DFT results

crystal  symmetry  method  result  lab value
Ca3 O7 Si2  P2₁/c, #14  r²SCAN  modulus of rigidity 48.1 GPa; E 123 GPa; Poisson ratio 0.28; mass density 2.98 g/cm³; K 92.4 GPa; elastic anisotropy (universal index) 0.21  density 2.99 g/cm³ (rankinite, from X-ray cell)
Np1 Pu1 Rb2 S4  P2/m, #10  r2SCAN+rVV10  average Rb Bader charge 0.80 e; average Np Bader charge 1.89 e; average Pu Bader charge 1.81 e; average S Bader charge -1.32 e  -
Cl6 Cs2 Hg1 In2  P1̄, #2  r2SCAN+rVV10  E_hull 119 meV/atom; E_coh per atom 2.94 eV atom⁻¹; mass density 3.61 g/cm³; formation energy with SOC -1.523 eV atom⁻¹  -
Co4 La3 Si4  I4̄3m, #217  r²SCAN  highest spin moment in any atom-centred sphere 0.96 Bohr magnetons; total energy of the lowest non-AM ordering minus that of the lowest AM ordering -61 meV per magnetic atom  -
Pd1 Pt2 Pu1  P4/mmm, #123  r²SCAN  worst-axis resistivity scaling figure of merit ρ_0 × λ 40.5 ×10⁻¹⁶ Ω m²  -
Al1 Pd5 Sc2  Pbam, #55  r²SCAN  average QTAIM atomic volume of Sc 9.8 Å3; average QTAIM atomic volume of Pd 19.8 Å3; average QTAIM atomic volume of Al 7.7 Å3  -
beta-Ca₂SiO₄  -  r²SCAN  modulus of rigidity 56.6 GPa; E 145 GPa; Poisson ratio 0.28; mass density 3.33 g/cm³; K 109 GPa; elastic anisotropy (universal index) 0.36  density 3.27 g/cm³ (β, 298 K), bulk modulus 103 GPa (powder); Ca2SiO4 (phase not stated): Young's modulus 140 GPa
Ca1 Na4 Si2 Te6  C2, #5  r2SCAN+rVV10  effective hole mass parallel to b 1.2 m₀; hole effective mass at 9° from the normal to the bc plane 2.1 m₀; m_h* (9° from c) 4.6 m₀  -